DFT results

When CePt [Cmcm, #63] is calculated with rev-vdW-DF2, the a-axis length is 3.831 Å, the unit-cell edge length b is 11.039 Å and the unit-cell parameter c is 4.393 Å. As measured, it has a = 3.884, b = 10.845, c = 4.516 Å (diffraction, on the paper's own axes). We ran MS2 on Heusler Mn2VGa [Fm-3m, #225] and found that its net magnetization is 0.50 Bohr magnetons per atom. Measurements on Mn2VGa (Fm-3m) find a saturation moment per atom of 0.47 μB (polycrystal, 5 K, magnetometry). We ran r2SCANh on BaYb2CuO5 [Pnma] and found that its calculated band gap E_g is 2.37 eV. When molybdenum pentafluoride (MoF5) [C2/m, #12] is calculated with r2SCAN-L, the Mo spin moment is 0.46 μB. When praseodymium aluminate (PrAlO3) [R-3c, #167] is calculated with r2SCAN0, the C33 is 457 GPa, the C44 is 137 GPa and the C66 is 118 GPa. We ran mTASK on NaCeP2Se6 [P21/c] (on the r2SCAN+rVV10 structure) and found that its calculated lowest direct bandgap is 0.50 eV. When rubidium tetrachlorocuprate (Rb2CuCl4) [Cmce, #64] is calculated with hybrid DFT (HSE06), the calculated lowest direct bandgap is 3.20 eV. We ran r2SCAN+U on h-lutetium manganite [P63cm, #185] and found that its Mn spin moment is 3.27 μB. Experiment gives it an ordered moment of 3.7 μB (hexagonal, for Mn, 4.2 K).